DFT results

crystal & space group & case & experimental value & method & remark & highest optical phonon frequency at Γ [cm-1] \\
\hline
Cd3 Mg1 Te4 & Pmm2 & +2.4% shear strain between [001] and [010] & - & r2SCAN & without LO-TO splitting & 252 \\
B2 C1 La1 Rh2 & I4/mmm & - & - & PBEsol & without LO-TO splitting & 1225 \\
Ba2 Ir1 O4 & I4/mmm & +3.6% shear strain between [100] and [001] & - & PBEsol & without LO-TO splitting & 593 \\
Cd5ZnSe4Te2 & P3m1 & - & - & Stillinger-Weber (force field) & without LO-TO splitting & 300 \\
VMn3Sn2C2 & P3m1 & on the lattice of VMn3Ga2C2 & - & r2SCAN & without LO-TO splitting & 692 \\
Nb1 Ni1 & P4/mmm & - & - & PET-OMat-S (machine-learned potential) & without LO-TO splitting & 233 \\
Ti2CSi MAX phase & - & +1.5% biaxial strain in the (0001) plane & - & PET-MAD-S 1.6 (machine-learned potential) & without LO-TO splitting & 585 \\
TaPd2Ni & P4/mmm & - & - & PET-OMat-S (machine-learned potential) & without LO-TO splitting & 210 \\
F6 K3 Zn1 & P-1 & +3% biaxial strain in the (001) plane & - & r2SCAN & without LO-TO splitting & 455 \\
Co1 Ta2 & I4/mcm & +2% biaxial strain in the (110) plane, other dimensions held & - & PBEsol & without LO-TO splitting & 303 \\
C1 Si6 Sn1 & P3m1 & at 5 GPa & - & r2SCAN & without LO-TO splitting & 619 \\
Ga1 K1 S4 Si1 & I-4 & - & - & r2SCAN+D3(BJ) & without LO-TO splitting & 516 \\
Pb2CdS2Se & P3m1 & - & - & r2SCAN & without LO-TO splitting & 239 \\
Co2 Mg6 Ni3 Rh1 & Immm & -2% biaxial strain in the (001) plane & - & PET-MAD-S 1.6 (machine-learned potential) & without LO-TO splitting & 367 \\
Co1 Pd7 & Fm-3m & - & - & HSE12 & without LO-TO splitting & 238 \\
Co1 Si1 & Immm & +2.25% shear strain between [010] and [001] & unstrained Co1 Si1 (P213): highest zone-centre phonon = 420 cm⁻¹ (single crystal, infrared reflectivity) & MACE-MPA-0 (machine-learned potential) & without LO-TO splitting & 422 \\
C6 Nb1 Ta3 Ti2 & P3m1 & - & - & PET-OMAD-S (machine-learned potential) & without LO-TO splitting & 702 \\
C4 Hf1 Nb1 W2 & Pmm2 & - & - & PBEsol & without LO-TO splitting & 698 \\
Al6 Ge2 Pt1 & P-62m & - & - & PBEsol & without LO-TO splitting & 339 \\
Al1 Co1 Li1 V1 & F-43m & +2.4% biaxial strain in the (001) plane & - & HSE06 & without LO-TO splitting & 531 \\
As2 Cu2 Y1 & P-3m1 & - & - & PBEsol & without LO-TO splitting & 229 \\
Al1 Ni2 & Cmc2_1 & - & - & PET-MAD-S 1.6 (machine-learned potential) & without LO-TO splitting & 374 \\
Cd3 Se4 Zn1 & R3m & at 4 GPa & - & r2SCAN & without LO-TO splitting & 241 \\
Ge2 Nb1 O8 Zr1 & Immm & at 5 GPa & - & HSE06 & without LO-TO splitting & 837 \\